compound  space group  system  method  volume per atom [Å³/atom]  measured
rhombohedral copper antimony ditelluride  R3m  -  PET-MAD-S 1.6 (machine-learned potential)  31.9  -
Ge4Se3Te  Pm  -2% biaxial strain in the (001) plane  r2SCAN+rVV10  24.1  -
hexagonal zinc selenide  -  -1% biaxial strain in the (0001) plane  Stillinger-Weber (force field)  22.5  unstrained ZnSe (P63mc): volume 22.39 Å³/atom (diffraction)
orthorhombic Hf1 Nb1 O8 Ti2  Pmmm  -  MACE-MPA-0 (machine-learned potential)  11.7  -